Calculated properties

Ba2Mg6Ga3 in P31m was studied in r2SCAN, where its unit cell dimension a equals 8.660 Å and its cell parameter along the c axis equals 4.664 Å.
Within OFR2, Ag2La4HgSn in Pmmm is found to have a V/N of 28.0 Å³ per atom.
Within PBEsol+DMFT, TaZrCrC3 in Imm2 is found to have a computed band-gap energy of 0.00 eV.
Within HSE06, Al6NiRu3 in Amm2 is found to have a near-Fermi-level density of states (DOS, window half-width ≈ 0.4 eV) of 0.237 states/eV per atom.
A Mn-on-W substitution in Al3W in Pmm2 (1 in every 8 substituted) was studied in r2SCAN+rVV10 (remark: doubtful: it includes the strain energy of another functional's geometry), where its substitutional energy equals -0.21 eV.
Within HISS, the (11-20) NiRu surface in P3m1 (slab thickness = 5.3 Å) (remark: doubtful: it includes the strain energy of another functional's geometry) is found to have an E_surf of 1.14 J m⁻².
Ir6ZrHfB in F-43m was studied in PBEsol, where its formation enthalpy equals -0.84 eV atom⁻¹.
Within SG4, the (110) BiSn6Ni surface in C2/m (slab thickness = 3.4 Å) (remark: doubtful) is found to have a work function Φ of 4.38 eV.
Within r2SCAN+rVV10, the (010) NbAlO4 surface in C2/c (slab thickness = 10.1 Å) is found to have a CBM depth below vacuum of 4.02 eV.
A N-on-O substitution (6-fold site) in IrMgNa2O4 in P2/m (doped with 4.17% nitrogen) was studied in r2SCAN, where its near-Fermi-level density of states (DOS, window half-width ≈ 0.4 eV) equals 0.249 states/eV per atom, its spin polarization near the Fermi level equals -42.62 %, its cell spin magnetic moment equals 6.902 μ_B and its largest local magnetic moment (spin contribution) equals 0.713 μ_B.
Within r2SCAN, the (11-20) PdPt2Ge4 surface in R-3m (slab thickness = 7.9 Å) is found to have an avg. NN distance r_NN of 2.475 Å, a z_max − z_min of the slab's atomic positions of 6.447 Å and a separation of the closest pair of atoms of 2.401 Å.
As substituting for Sb in Nb5Ge2Sb in Fmmm (1 in 4) was studied in TM (remark: doubtful: it includes the strain energy of another functional's geometry), where its substitutional energy equals -0.64 eV.
Within vdW-DF2, the (110) surface of Sc5IrNi4 in P4/mmm (8.8 Å film) is found to have a work function Φ of 3.92 eV.
Within PBEsol, a (10-11) slab of SnMgP (ca. 8 Å thick, in the ordered crystal's own setting) is found to have a computed band-gap energy of 0.00 eV.
A Bi-on-Pb substitution in NbTiPb2O6 in Fm-3m (1 in every 8 substituted) was studied in rVV10 (remark: doubtful: it includes the strain energy of another functional's geometry), where its substitutional energy equals 2.11 eV.
Within PET-OMat-S (machine-learned potential), a neutral Ti-on-W antisite defect (next to 2 Ti and 6 W) in W5Ti3 in C2/m (titanium-rich, 24 atoms/cell) is found to have an E_f of 0.08 eV.
Within HSE06+D3(BJ), a neutral Zr-on-Pt antisite defect in PtZr2S6 in P-3m1 (supercell of 36 atoms) is found to have a computed widest band gap in the vicinity of the Fermi level of 1.208 eV and a computed energy gap between occupied and unoccupied states of 1.208 eV.
Within HISS, a Tl-on-Si substitution (site 1 of 2) in B3Si in Imma (1 in every 16 substituted) (remark: doubtful: the cell isn't fully relaxed) is found to have a computed widest band gap in the vicinity of the Fermi level of 1.004 eV, a computed energy gap between occupied and unoccupied states of 1.004 eV, a cell spin magnetic moment of 1 μ_B and a largest local magnetic moment (spin contribution) of 0.142 μ_B. Experiment gives undoped B3Si (Imma) a band gap of 2.0 eV (diffuse reflectance).
An Au-on-Pd substitution in a sheet of PdGeS3 (1 in every 4 substituted) was studied in MGGAC, where its computed energy gap between occupied and unoccupied states equals 0.000 eV.
Within PBEsol, the (110) AlRuVTa surface in F-43m (slab thickness = 4.4 Å) is found to have a magnetic moment of 0.52 μ_B/atom.
Within WC, the (001) surface of Au2Cu in Pnma (8.3 Å film) is found to have an E_surf of 1.65 J m⁻².
Within r2SCAN, a S-on-N substitution in RuZr4N2 in Cmcm (1 in every 8 substituted) is found to have a near-Fermi-level density of states (DOS, window half-width ≈ 0.4 eV) of 0.460 states/eV per atom.
Within HISS+SOC, the (110) Cu2PdPt surface in Fm-3m (slab thickness = 10.5 Å) is found to have a work function Φ of 5.32 eV.
A Hf-on-Nb substitution in Nb2Ta6Ti in P-3m1 (1 in every 8 substituted) was studied in MACE-MPA-0 (machine-learned potential), where its substitutional energy equals 0.31 eV.
Within HSE06, the (010) HgCd3S3Se surface in Cm (slab thickness = 8.4 Å) is found to have an E_surf of 0.28 J m⁻².
Within r2SCAN+rVV10, La6NO5 in C2/m is found to have a formation enthalpy of -2.92 eV atom⁻¹.
Within HSE06, the (001) AgS2 surface in Pa-3 (slab thickness = 12.2 Å) is found to have a work function Φ of 5.53 eV.
The (10-10) surface of Pd4Cu3Ga2 in P-3m1 (3.6 Å film) was studied in HSE06 (remark: doubtful: it includes the strain energy of another functional's geometry), where its E_surf equals 1.50 J m⁻².
Within PBEsol, an Al-on-B substitution in Pt3B in P2221 (1 in every 8 substituted) is found to have a substitutional energy of 0.25 eV.
Within r2SCAN, the (0001) surface of RhCu3Ga3 in P63/m (4.1 Å film) is found to have a near-Fermi-level density of states (DOS, window half-width ≈ 0.2 eV) of 0.709 states/eV per atom.
Within LDA, Co2Zr3Mg in P4/mmm is found to have a near-Fermi-level density of states (DOS, window half-width ≈ 0.2 eV) of 1.162 states/eV per atom and a largest local magnetic moment (spin contribution) of 0.000 μ_B.
the (001) InRbPo surface in Cmcm (slab thickness = 11.0 Å) was studied in TM, where its CBM depth below vacuum equals 2.78 eV.